Calculated properties

Q: What does r²SCAN give for Ca₅Pt₄ (No. 12) (remark: doubtful: the k-mesh, or the interpolation on it, may be too coarse)?
A: The density of states within about 0.2 eV of the Fermi level is 0.256 states/eV per atom.

Q: What does r2SCAN+D3(BJ) give for AsSb (Fm-3m) (remark: doubtful: the k-mesh, or the interpolation on it, may be too coarse)?
A: The density of states within about 0.2 eV of the Fermi level is 0.295 states/eV per atom and the mean Fermi velocity is 7.664 10⁵ m/s.

Q: What does DSH give for SrClI (No. 12)?
A: The calculated smallest direct gap is 6.775 eV.

As measured, MgSc2S4 (Fd-3m) has a band gap of 3.0 eV (powder, 300 K, optical).
Q: What does PBE0 give for MgSc2S4 (Fd-3m)?
A: The calculated smallest direct gap is 3.319 eV.